Crystal & Space group & Case & Theory & Remark & Result & observed \\
\hline
Si₂CO₆ & C2, no. 5 & 4 GPa & DFT-LDA & - & theoretical direct band gap 6.680 eV & - \\
ordered AlSe₀.₅S₀.₅ & - & two-dimensional structure, under an in-plane biaxial strain of +1% & PET-OMat-S (machine-learned potential) & - & frequency of the lowest Γ-point optical mode (negative values denote imaginary frequencies) 44.24 cm⁻¹ & - \\
platinum diantimonide & P3̄m1, no. 164 & - & WC & - & average DOS within approximately ±0.4 eV of the Fermi level 0.509 states/eV per atom & - \\
PbZn & R3̄m, no. 166 & - & DFT (PBE) & - & mean atomic volume 25 Å3/atom & - \\
Mg2Zn3O5 & R3m & +2.4% biaxial strain in the (0001) plane, other dimensions held & DFT (PBEsol) & - & mean distance to the closest neighbouring atom 1.997 Å; shortest bond length from O to its first coordination sphere 1.991 Å; maximum first-shell bond length around oxygen 2.013 Å & - \\
ordered Sc₀.₅Ga₀.₂₅Al₀.₂₅N & R3m, no. 160 & 3 GPa & DFT-LDA & - & theoretical VBM–CBM gap 0.6 eV & - \\
In₂KCP & P4mm, no. 99 & under biaxial strain of -1.5% in the (110) plane & DFT (PBE) & doubtful & average DOS within approximately ±0.2 eV of the Fermi level 0.154 states/eV per atom & - \\
SnMn₃N & P4̄m2, no. 115 & - & DFT (PBE) & - & mean atomic volume 12 Å3/atom & - \\
alpha-molybdenum(IV) telluride & - & - & r²SCAN+rVV10 & - & mean atomic volume 26 Å3/atom & volume 24.96 Å³/atom (diffraction) \\
ordered HgS₀.₅Te₀.₅ & P4/mmm, no. 123 & - & r2SCAN meta-GGA & - & frequency of the lowest Γ-point optical mode (negative values denote imaginary frequencies) -30.73 cm⁻¹ & - \\
YInN2 & P-3m1 & at 2 GPa & PET-OMat-S (machine-learned potential) & - & mean atomic volume 14 Å3/atom & - \\
In3SbS3 & R3c & - & PET-OMAD-S (machine-learned potential) & without LO-TO splitting & highest Γ-point phonon frequency 302 cm⁻¹ & - \\